First-principles data

LDA gives PtNi4 (I4/mmm, tetragonal) (remark: without LO-TO splitting) a highest Γ-point phonon frequency of 288 cm^-1.
PBEsol predicts that ordered Zn0.5Cd0.5Sn2O3 (Pm, monoclinic) (at p = 5 GPa) has a reciprocal of the direction-averaged inverse hole effective mass of 1.469 m_e.
r2SCAN gives iridium an atomic volume of 14.3 Å3/atom. In the lab, Ir (Fm-3m) shows a volume of 14.15 Å³/atom (diffraction).
LDA gives C5FeO5 (C2/c, monoclinic) (at p = 2 GPa) (remark: doubtful) a reciprocal of the direction-averaged inverse hole effective mass of 5.662 m_e.
LDA gives RuCu5 (P4/mmm, tetragonal) an electronic DOS in a window of about ±0.2 eV centered on the Fermi energy of 0.621 states/eV per atom.
evGW0@r2SCAN gives Na2ZnSnCl6 (R3, rhombohedral) a calculated E_gap of 4.85 eV.
PET-OMat-S (machine-learned potential) gives Lu2SSe2 (Immm, orthorhombic) a Hill shear modulus of 28.92 GPa, a Hill-averaged Young's modulus of 71.82 GPa, a Voigt-Reuss-Hill Poisson ratio ν_VRH of 0.242, a longitudinal sound velocity vl (polycrystalline) of 3.524 km s⁻¹, a polycrystalline transverse sound velocity of 2.057 km s⁻¹ and a θD^el of 228.6 K.
HISS gives Pb2Bi2S3Po2 (P-3m1) a calculated E_gap of 0.77 eV.
PBEsol predicts that La4RhZn3 (Pmm2) has an atomic volume of 25.0 Å3/atom.
PBEsol gives Sr2Ni4Mg3Zn3 (P6/mmm) an electronic DOS in a window of about ±0.4 eV centered on the Fermi energy of 0.514 states/eV per atom, a Hill shear modulus of 34.80 GPa, a Hill-averaged Young's modulus of 88.98 GPa, an energy difference ΔE with respect to the Cmmm ordered configuration of 8.768 meV per atom, a Voigt-Reuss-Hill Poisson ratio ν_VRH of 0.278 and a longitudinal sound velocity vl (polycrystalline) of 4.664 km s⁻¹.
PBEsol predicts that Li2ZnTi3O8 (P213) has a lowest zone-center optical phonon frequency (negative if imaginary) of 94.03 cm^-1, a mean electronic dielectric constant ε∞ of 4.993, a directionally averaged long-wavelength refractive index of 2.234 and a birefringence (ne − no) of 0.000.
PBEsol+D3(BJ) gives dry ice (carbon dioxide) (remark: doubtful: the pseudopotential, basis or grid may have caused an error) a calculated E_gap of 8.16 eV.
r2SCAN-L predicts that Sr4OSe3 (P4/mmm, tetragonal) has a reciprocal of the direction-averaged inverse hole effective mass of 0.564 m_e.
LAK gives ordered Sc0.25In0.5Ga0.25N (Cmmm, orthorhombic) (remark: doubtful) a reciprocal of the direction-averaged inverse hole effective mass of 0.492 m_e.
PBEsol predicts that X2-yttrium monosilicate ((010) in-plane biaxial strain of +1.5%) (remark: doubtful) has a reciprocal of the direction-averaged inverse hole effective mass of 1.850 m_e.
rVV10 gives TiSHI (R3m) an E_form of -0.89 eV atom⁻¹.
PBEsol gives LiScZrCoCu2Al3 (Pm, monoclinic) an E_form of -0.33 eV atom⁻¹.
SevenNet-0 (machine-learned potential) gives Co2Ga3 (P-3m1, trigonal) a lowest zone-center optical phonon frequency (negative if imaginary) of 114.9 cm^-1.
rMS-RPBEl predicts that CaPt3Si2 (P6/mmm, hexagonal) (using the CaNi3Si2 cell parameters) has an electronic DOS in a window of about ±0.2 eV centered on the Fermi energy of 0.333 states/eV per atom.
r2SCAN gives WCr10 (C2/m, monoclinic) ((010) in-plane biaxial strain of +1%) an atomic volume of 12.0 Å3/atom.
r2SCAN+D3(BJ) gives ordered HfS0.2Se1.8 (P3m1, trigonal) an effective mass of electrons of 0.50 m_e.
WC predicts that FeRh2Al (P4/mmm) has a net spin moment of 1.04 Bohr magnetons per atom.
SevenNet-l3i5 (machine-learned potential) gives YGa5AlN7 (R3m) a lowest zone-center optical phonon frequency (negative if imaginary) of -43.79 cm^-1.
rVV10 gives C3Br5AuClN (P21/m, monoclinic) (remark: doubtful: the cell's symmetry or starting geometry may have kept it from a lower structure) a reciprocal of the direction-averaged inverse hole effective mass of 2.305 m_e.
r2SCAN+D3(BJ) predicts that tetragonal CHN (at p = 0.5 GPa) (remark: without LO-TO splitting) has a highest Γ-point phonon frequency of 3200 cm^-1.
HSE06 predicts that K2NaYCl6 (R-3, rhombohedral) ((0001) plane strained biaxially by +3%, remaining dimensions unchanged) has a calculated min. direct gap of 6.545 eV, an optical transition energy (median) of 11.04 eV, an energy relative to the unstrained structure of 6.097 meV per atom and an average in-plane normal stress (+ tensile, − compressive) of 1.147 GPa.
r2SCAN gives CoSnF6 (I4/m, tetragonal) (magnetic moments reversed on every other (110) plane) a max. atomic spin moment ms of 2.702 μB.
vdW-DF gives Co4RuNi (P-6m2, hexagonal) an electronic DOS in a window of about ±0.2 eV centered on the Fermi energy of 0.986 states/eV per atom, a spin polarisation near the Fermi level of -39.87 % and a max. atomic spin moment ms of 1.630 μB.
HSE06 predicts that Sr2BiSbO4BrCl (Pm, monoclinic) (at p = 8 GPa) has a longest Cl–neighbour distance in the first coordination sphere of 3.002 angstrom and a dilatation ΔV/V of -14.16 %.
PBEsol predicts that La2NiVO6 (R-3, rhombohedral) (remark: not the ground state) has an E_form of -2.69 eV atom⁻¹.
r2SCAN predicts that TaCoNi2 (I4/mmm, tetragonal) has an E_form of -0.20 eV atom⁻¹.
r2SCAN gives Co6NiTa2Sn2 (P3m1, trigonal) a calculated E_gap of 0.00 eV.